| formula | space group | functional | volume per atom [Å³ per atom] | expt. |
|---|---|---|---|---|
| GdScO3 | P21/m | DFT-PBEsol | 13.7 | GdScO3 (Pnma): volume = 12.47 Å³/atom (diffraction) |